## Cd<sub>2</sub>P<sub>3</sub>Cl (space group C2/c, No. 15)
r²SCAN+rVV10 results
energy of formation: -0.50 eV per atom

## CaPr<sub>2</sub>Pd<sub>2</sub> (space group C2/m, No. 12), interstitial H (H<sub>i</sub>)
r2SCAN meta-GGA results
remark: 4f moments left out
binding energy of one added H atom: 0.88 eV
volume that one added H atom takes up: 2.7 Å³
change of the cell's net moment with one H atom added: -0.93 μB

## BaHf(BO<sub>3</sub>)<sub>2</sub> (space group R-3c, No. 167)
r2SCAN meta-GGA results
energy of formation: -3.21 eV per atom

## CuI (space group F-43m)
r²SCAN+rVV10 results
volume: 26.2 Å³ per atom
expt.: CuI (P63mc): volume = 28.51 Å³/atom (diffraction)

## beta-ZrSi (space group Cmcm, No. 63)
r2SCAN meta-GGA results
energy of formation: -0.98 eV per atom
expt.: ZrSi (phase not stated): formation enthalpy = -154.9 kJ/mol

## Be2ThN2 (space group P-3m1)
r2SCAN meta-GGA results
energy of formation: -1.07 eV per atom

## MgSnI<sub>4</sub> (space group C2/m, No. 12)
r²SCAN+rVV10 results
energy of formation: -0.86 eV per atom

## half-Heusler ThRhSb (210)
r²SCAN+rVV10 results
remark: may be polar
surface energy: 1.49 J/m²

## LaYNi<sub>4</sub> (space group F-43m, No. 216)
r²SCAN+rVV10 results
computed band gap: 0.00 eV

## HfPdPb (space group P-3m1, No. 164)
a learned potential, which relaxed it where DFT didn't results
volume, as a learned potential alone relaxes it: 21.78 Å³ per atom
formation energy, as a learned potential alone relaxes it: -0.429 eV per atom
energy above rivals, as a learned potential alone relaxes it: 109 meV per atom

## Rh3CdB (space group Pm-3m)
DFT (PBE) results
computed band gap: 0.00 eV

## YAgS<sub>2</sub> (space group P1, No. 1)
r2SCAN meta-GGA results
computed band gap: 1.78 eV

## WB<sub>2</sub>P<sub>4</sub> (space group P6<sub>3</sub>mc, No. 186)
r2SCAN meta-GGA results
bulk modulus: 162 GPa

## CaHg<sub>2</sub>F<sub>6</sub> (space group I4/mmm, No. 139)
HSE06 hybrid DFT results
computed band gap: 3.81 eV

## NaAcTe<sub>2</sub> (space group R-3m, No. 166)
r²SCAN+rVV10 results
energy of formation: -1.66 eV per atom

## PtCu8 (space group I4/mmm)
r2SCAN meta-GGA results
volume: 11.9 Å³ per atom

## WSe<sub>2</sub> grown at 700 °C (anion share 0.65) with Nb at a doping level of 10^20.3 cm⁻³
r²SCAN results
remark: an upper limit
log10 of the compensating charge per cm³: 12

## Rb<sub>2</sub>Si<sub>5</sub>O<sub>11</sub> (space group C2, No. 5)
r²SCAN+rVV10 results
net moment: 0.00 μB per atom

## ZrNF (space group Pnma, No. 62)
HSE06 hybrid DFT results
computed least direct gap: 4.74 eV

## TiTeSe (space group P3m1, No. 156)
r²SCAN+D4 results
density: 5.50 g/cm³
energy above competing phases: 7 meV/atom
states at Fermi level: 0.37 per eV per atom
expt.: TiTeSe (CdI2 type, P-3m1): density = 5.79 g/cm³ (X-ray diffraction)

## Ga<sub>2</sub>SbP (space group I-42d, No. 122)
the study of doping limits (r²SCAN+rVV10, against HSE06's band edges) results
p-type doping limit above the valence-band top: -0.86 eV
n-type doping limit below the conduction-band bottom: 0.10 eV

## K<sub>2</sub>SiF<sub>6</sub> (space group P-3m1, No. 164)
r2SCAN meta-GGA results
density: 3.06 g/cm³
energy above competing phases: -71 meV/atom
cohesive energy: 4.71 eV/atom
expt.: K2SiF6 (hieratite, Fm-3m): density = 2.67 g/cm³

## IrCu<sub>4</sub>Ga (space group Cmmm, No. 65)
DFT (PBE) results
volume: 12.9 Å³ per atom

## Mg<sub>2</sub>Cu<sub>3</sub>Zn (space group R-3m, No. 166)
r2SCAN meta-GGA results
energy of formation: -0.18 eV per atom